At the DFT (PBEsol) level, NaInSe2 (space group I-42d) shows a volume of 30.0 Å3/atom. As measured, NaInSe2 (R-3m) has a volume of 23.79 Å³/atom (diffraction). According to rVV10, ordered W0.75Mo0.25Se2 (space group P-6m2, No. 187) has a volume of 21.4 Å3/atom. According to HSE12s, Al2VTi5C4 (space group P3m1, No. 156) has a volume of 12.1 Å3/atom. At the DFT (PBEsol) level, SrIn2S2Se2 (space group Cccm) shows a volume of 26.8 Å3/atom. According to PET-MAD-S 1.6+D3(BJ) (machine-learned potential), ordered BCl0.5Br2.5 (space group Pm, No. 6) has a volume of 29.3 Å3/atom. At the DFT (r2SCAN) level, BeCs4As2 (space group R-3m, No. 166) shows a volume of 43.5 Å3/atom. At the DFT (r2SCAN) level, Ta3W (space group Immm, No. 71) shows a volume of 17.4 Å3/atom. According to PET-OMat-S (machine-learned potential), Al2GaB2N5 (space group R3m, No. 160) has a volume of 9.0 Å3/atom. According to BEEF-vdW, In2CuPtTi2 (space group P-6m2, No. 187) has a volume of 17.6 Å3/atom. According to DFT-LDA, ordered Mg0.4Cd0.6S (space group R3m, No. 160) (at p = 2 GPa) has a volume of 22.8 Å3/atom. According to hybrid DFT (HSE06), beta-molybdenum digermanide (space group I4/mmm, No. 139) (uniaxial strain ε = +0.8% along [001]) has a volume of 14.9 Å3/atom. When unstrained MoGe2 (Pnma) is measured, the volume is 15.65 Å³/atom (diffraction). At the mBEEF level, SbB3N4 (space group P-4m2, No. 115) shows a volume of 8.2 Å3/atom. According to mBEEF, HgLiFrTeSe (space group C222_1, No. 20) has a volume of 33.0 Å3/atom. At the SevenNet-0 (machine-learned potential) level, ZnAuSc2Si2 (space group P-6m2, No. 187) shows a volume of 17.7 Å3/atom. At the PET-OMat-S (machine-learned potential) level, In2MgBaGe (space group Imm2, No. 44) shows a volume of 28.4 Å3/atom. According to DFT (r2SCAN), Al3Sc2LaN6 (space group P3m1, No. 156) has a volume of 10.7 Å3/atom.